Crystal; Space group; Case; Theory; Remark; Volume [Å³/atom]; expt.
IrRh₂; No. 71; -; MACE-MPA-0 (machine-learned potential); -; 14.2; -
NaAu2Cl3; I4/mmm; -; r2SCAN+D3(BJ); -; 22.9; -
As₂NaO₇Y; No. 5; under uniaxial strain of -1% in the [100] direction; GGA-PBEsol; -; 14.3; -
Mg₂O₃Zn; No. 156; at 3 GPa; PET-OMat-S (machine-learned potential); -; 12.0; -
FeMo₃V₄; No. 69; -; GGA-PBEsol; -; 13.4; -
AlAsGa₂P₂; No. 119; biaxially strained by -2.25% in the (001) plane; GGA-PBEsol; -; 20.5; -
B2 MnPd; -; biaxially strained by +1% in the (110) plane; GGA-PBEsol; not the ground state; 14.6; unstrained MnPd (Pm-3m): volume = 15.63 Å³/atom (diffraction)
scheelite zirconium germanate; -; at 10 GPa; LDA; -; 9.7; ZrGeO4 (I41/a) at ambient pressure: volume = 10.41 Å³/atom (diffraction)